First-principles data

Cs6OCl4 in R-3c, -1% biaxial strain in the (0001) plane
functional: PBE
atomic volume: 40.2 Å³ per atom
experiment: unstrained Cs6OCl4 (R-3c): volume = 38.18 Å³/atom (diffraction)

AlW$_6$ in No. 69
functional: GFN1-xTB (tight binding)
atomic volume: 16.8 Å³ per atom